1. (010)-oriented ordered Mg<sub>0.25</sub>Zn<sub>0.75</sub>S<sub>0.75</sub>Se<sub>0.25</sub> surface (Cm), film 3.9 angstroms in thickness: TPSS IP 6.33 eV
2. WMoSe4 (C2/m), sheet, 3 layers: r2SCAN+D3(BJ) IP 5.15 eV
3. SnGeO4, (001) film, about 8 Å thick ({101} on the underlying tetragonal axes): HSE IP 8.52 eV
4. (110)-oriented chalcopyrite InCuSe<sub>2</sub> surface, film 8.2 angstroms in thickness: GGA-PBEsol IP 5.04 eV; vs measured: InCuSe2 (I-42d): ionisation energy 5.65 eV (single crystal, (011) face, photoelectron spectroscopy)
5. HfSn2SSe5 (Cm), sheet, 2 layers: rev-vdW-DF2 IP 6.06 eV
6. (001)-oriented perovskite ScLaO<sub>3</sub> surface, film 8.6 angstroms in thickness: GGA-PBE IP 5.40 eV
7. (10-10)-oriented wurtzite CdTe surface, film 15.9 angstroms in thickness: GGA-PBEsol IP 5.25 eV; vs measured: CdTe (F-43m): ionisation energy 5.72 eV
8. GaInAsSb (R3m), (11-20) surface, 4.4 Å film: GGA-PBEsol IP 4.97 eV
9. GaS (R3m), atomically thin sheet, 2 layers thick: HSE06@PBE IP 6.43 eV; vs measured: GaS (P63/mmc): ionisation energy 6.5 eV (ultraviolet photoemission in ultrahigh vacuum)
10. guanajuatite (Bi<sub>2</sub>Se<sub>3</sub>), (001) surface plane, film 5.7 angstroms in thickness: GGA-PBE IP 5.19 eV
11. Ge<sub>2</sub>Bi<sub>3</sub>SbTe<sub>8</sub> (Pm), atomically thin sheet, 2 layers thick: DFT-LDA IP 5.04 eV
12. (001)-oriented ZnSnSi<sub>2</sub>O<sub>6</sub> surface (C2/c), film 5.1 angstroms in thickness: PBE0@PBE IP 7.94 eV
13. BiSrS<sub>2</sub>F (P4/nmm), atomically thin sheet, 2 layers thick: rev-vdW-DF2 IP 5.40 eV
14. diamond cubic Si (Fd-3m), (001) surface, 21.7 Å film, hydrogen-capped: PW91 IP 4.85 eV
15. α-MgH2 (P42/mnm), (001) surface, 9.0 Å film: GGA-PBE IP 5.48 eV
16. 1T-PtSe2 (P-3m1), sheet, 1 layer: DFT-LDA IP 5.89 eV
17. (110)-oriented chalcopyrite GaCuSe<sub>2</sub> surface (I-42d), film 8.0 angstroms in thickness: r²SCAN IP 5.32 eV
18. (11-20)-oriented ordered Ga<sub>0.8</sub>Al<sub>0.2</sub>P<sub>0.4</sub>As<sub>0.6</sub> surface (R3m), film 3.9 angstroms in thickness: optB88-vdW IP 5.56 eV
19. (010)-oriented GeSn<sub>2</sub>N<sub>4</sub> surface (P2<sub>1</sub>/m), film 8.3 angstroms in thickness: HSE IP 6.35 eV
20. InBiSe<sub>3</sub> (R3m), atomically thin sheet, 1 ML: HSE06@PBE (remark: doubtful) IP 6.54 eV
21. scheelite-type RbTcO4 (I41/a), (001) surface, 9.8 Å film: MS2 IP 7.69 eV
22. (010)-oriented In<sub>2</sub>YN<sub>3</sub> surface (Immm), film 9.7 angstroms in thickness: GGA-PBE IP 4.06 eV
23. (001)-oriented rocksalt BaSe surface (Fm-3m), film 10.0 angstroms in thickness: r2SCAN+D3(BJ) IP 4.39 eV; vs measured: BaSe (cubic, Fm-3m): ionisation energy 4.7 eV (298 K, photoelectric threshold)
24. (11-20)-oriented ordered Cd<sub>0.5</sub>Zn<sub>0.5</sub>Se surface (P3m1), film 8.2 angstroms in thickness: r²SCAN IP 6.10 eV
25. (10-10)-oriented SrNaAs surface (P-62m), film 13.5 angstroms in thickness: GGA-PBEsol IP 2.79 eV
26. (11-20)-oriented PtRb<sub>2</sub>C<sub>2</sub> surface (P-3m1), film 8.2 angstroms in thickness: HSE06@PBE IP 3.06 eV
27. (11-20)-oriented SnCdPSb surface (R3m), film 8.7 angstroms in thickness: GGA-PBE IP 4.87 eV
28. (010)-oriented TiGeO<sub>4</sub> surface (Cmmm), film 13.0 angstroms in thickness: GGA-PBEsol IP 7.81 eV
29. (010)-oriented NbAlO<sub>4</sub> surface (Pnc2), film 4.6 angstroms in thickness: DFT-LDA IP 8.90 eV
30. In2TeSe (R3m), sheet, 2 layers: PBE+D3(BJ) (remark: doubtful) IP 5.07 eV
31. (010)-oriented Pb<sub>6</sub>S<sub>5</sub>Se surface (C2/m), film 18.9 angstroms in thickness: GGA-PBE IP 3.99 eV
32. (010)-oriented AlGaInBSb<sub>4</sub> surface (Cm), film 8.5 angstroms in thickness: DFT-LDA IP 4.99 eV